Computed values

Calculations on a nanosheet of tin(II) sulfide with PBEsol (remark: doubtful: the k-points may have missed a band edge, or a crossing of bands) yield a computed band gap of 1.28 eV.
Calculations on LaBiAl2O6 (P4/nbm) with HSE06 yield a computed band gap of 4.09 eV.
With r2SCAN, we obtain for CoNi₂B₃ (Amm2) (+3% (001) biaxial strain) a computed band gap of 0.00 eV.
Calculations on ScInN₂ (R3̄m) (+3% (101̄0) biaxial strain) with GW (G0W0@PBE) yield a computed band gap of 2.37 eV.
When WSeS (P3m1) is measured, the optical gap is 1.84 eV (film, 1 layer, photoluminescence band centre). Calculations on WSeS (P-6m2) (+2.4% biaxial strain in the (0001) plane) with PBE+D3(BJ) yield a computed band gap of 0.50 eV.
As measured, unstrained MoN (P63mc) has a band gap of 0 eV (a metal, no gap). With SCAN, we obtain for delta2-molybdenum mononitride (+0.5% (0001) biaxial strain) a computed band gap of 0.00 eV.
When InGaO3 (β-Ga2O3 type, C2/m) is measured, the band gap is 3.3 eV (approximate). Calculations on InGaO3 (R32) with HSE06@PBE yield a computed band gap of 2.87 eV.
With HSE06@PBE, we obtain for a sheet of ZrSSe (+1.6% biaxial strain in its plane) a computed band gap of 1.75 eV.